DFT results

| compound | symmetry | system | theory | remark | result | measured |
|---|---|---|---|---|---|---|
| pyrochlore In2Si2O7 | - | Zn_In, 1 in 8 | MS1 | - | theoretical widest gap near the Fermi level 2.542 eV; theoretical gap between filled and empty levels 0.000 eV | - |
| Ti4AgAl5 | P4/mmm | - | PET-MAD-S 1.6 (machine-learned potential) | without LO-TO splitting | highest zone-center phonon frequency 328 cm-1 | - |
| Pb4SnS4Te(11-20) slab | R3m, no. 160 | 6.3 Å film | rSCAN | - | ionization energy 4.70 eV | - |
| Ti2Ge (titanium germanide) | I4/mmm, no. 139 | Pb_Ge, 1 in 10 | rVV10 | doubtful: it includes the strain energy of another functional's geometry | substitution energy 1.93 eV | - |
| intermetallic Mg5AgIn4 | P4/mmm, no. 123 | Mg_Ag (q = 0), 40-atom cell | DFT (r2SCAN) | doubtful | density of states within about 0.4 eV of the Fermi level 0.320 states/eV per atom | - |
| chalcopyrite ZnSnAs2 | - | Mg_Sn, 1 in 8 | DFT (r2SCAN) | - | theoretical widest gap near the Fermi level 0.383 eV; theoretical gap between filled and empty levels 0.000 eV | undoped ZnSnAs2 (I-42d): band gap 0.7 eV (polycrystal, thermal gap from Arrhenius slope of high-temperature conductivity) |
| KAg2PSe4(100) slab | I-42m, no. 121 | 3.4 Å film | DFT (r2SCAN) | - | electron affinity 3.26 eV | - |
| phi-AgIn2 | I4/mcm, no. 140 | Y_In, 1 in 16 | MS1 | doubtful: it includes the strain energy of another functional's geometry | substitution energy -1.41 eV | - |
| SrAgBi | F-43m | (110) surface, 5.0 Å film | HISS+SOC | - | theoretical smallest direct gap 0.947 eV | - |
| CdCN2 | R-3m, no. 166 | vanadium atom occupying a Cd lattice site, 12.5% V | hybrid DFT (HSE06) | - | theoretical widest gap near the Fermi level 2.350 eV; theoretical gap between filled and empty levels 2.350 eV; net spin moment of the cell 3 μB; largest spin moment on one atom 2.486 μB | - |
| Cs4Sn2Br3ClI4 | C2/m, no. 12 | - | hybrid DFT (HSE06) | - | energy of mixing from Cs2SnCl2I2 and Cs2SnBr2I2 in the I4/mmm structure 0.655 meV/atom | - |
| La2AgBi | P4/mmm | - | hybrid DFT (HSE06) | - | density of states within about 0.4 eV of the Fermi level 0.707 states/eV per atom | - |
| intermetallic Rh3AuZn4 | Pmmm, no. 47 | Cd_Au, 1 in 4 | DFT (r2SCAN) | - | lattice constant a 3.119 Å; lattice constant b 4.211 Å; lattice constant c 8.433 Å; mean distance from the doped site to its 14 nearest neighbours 2.821 Å; change in volume per atom 0.569 % | - |
| BaO2F | R3m, no. 160 | - | HISS | - | density of states within about 0.4 eV of the Fermi level 0.742 states/eV per atom | - |
| NaCa3Bi2H (sodium calcium bismuth hydride) | Immm, no. 71 | (100) face, 11.5 Å film | DFT (LDA) | - | work function 3.41 eV | - |
| intermetallic HfZr4Ag | P4/mmm, no. 123 | - | PET-OMat-S (machine-learned potential) | - | volume 22.1 Å³/atom | - |
| intermetallic VRu5 | P1, no. 1 | - | SOGGA | - | volume 13.2 Å³/atom | - |
| HfAt4 | P-1 | - | HSE06+D3(BJ) | - | theoretical widest gap near the Fermi level 2.389 eV; theoretical gap between filled and empty levels 2.389 eV | - |
| SrPdTe (strontium palladium telluride) | P-6m2, no. 187 | - | r2SCAN+SOC | - | density of states within about 0.2 eV of the Fermi level 0.060 states/eV per atom | - |
| intermetallic Au6Ag2Zn3 | C2/m, no. 12 | Pt_Ag, 1 in 6 | DFT (r2SCAN) | - | substitution energy -0.37 eV | - |
| double perovskite NaBa2O6I | - | - | DFT (LDA) | - | formation energy -2.28 eV/atom | - |
| Mg2ZnSb2 (magnesium zinc antimonide) | P3m1, no. 156 | - | hybrid DFT (HSE06) | - | theoretical widest gap near the Fermi level 0.260 eV; theoretical gap between filled and empty levels 0.260 eV | - |
| Ge2STe(11-20) slab | R3m, no. 160 | 8.0 Å film | MACE-MPA-0 (machine-learned potential) | - | surface energy 0.13 J/m2 | - |
| CaGa4O7 (calcium gallium oxide) | C2/c, no. 15 | - | hybrid DFT (HSE06) | - | theoretical widest gap near the Fermi level 4.505 eV; theoretical gap between filled and empty levels 4.505 eV | - |
| In2SiS3 | P-1 | sheet, 1 layer | hybrid DFT (HSE06) | - | theoretical smallest direct gap 3.016 eV; hole mass (harmonic mean over directions) 1.923 m_e | - |
| intermetallic Pt4Cu5(001) slab | I4/mmm, no. 139 | 3.8 Å film | PET-OMat-S (machine-learned potential) | - | surface energy 1.79 J/m2 | - |
| intermetallic Co4Ni3 | P63/m, no. 176 | Va_Co (q = 0) (next to 9 Co and 3 Ni), 28-atom cell | DFT (r2SCAN) | - | density of states within about 0.4 eV of the Fermi level 0.897 states/eV per atom; spin polarisation near the Fermi level -69.00 %; net spin moment of the cell 36.54 μB; largest spin moment on one atom 1.997 μB | - |
| intermetallic TaNbMo2 | Pmmm, no. 47 | Ta_Mo (q = 0) (next to 4 Mo and 4 Ta), 32-atom cell, from the pure elements | DFT (r2SCAN) | - | formation energy 0.09 eV | - |
| BaBr2F8 | I-4, no. 82 | Va_Br (q = 0), 44-atom cell, from the pure elements | hybrid DFT (HSE06) | doubtful: it includes the strain energy of another functional's geometry | formation energy 5.51 eV | - |
| intermetallic Ag7Cu2(100) slab | P-1, no. 2 | 9.3 Å film | hybrid DFT (HSE06) | - | density of states within about 0.2 eV of the Fermi level 0.224 states/eV per atom | - |
| ScI3 (scandium iodide) | - | Y_Sc in a sheet, 1 in 8 | vdW-DF3-opt1 | - | electron affinity 4.23 eV | - |
| YScIn2N4 (yttrium scandium indium nitride) | P21/m, no. 11 | (010) face, 8.3 Å film | DFT (PBEsol) | - | work function 3.98 eV | - |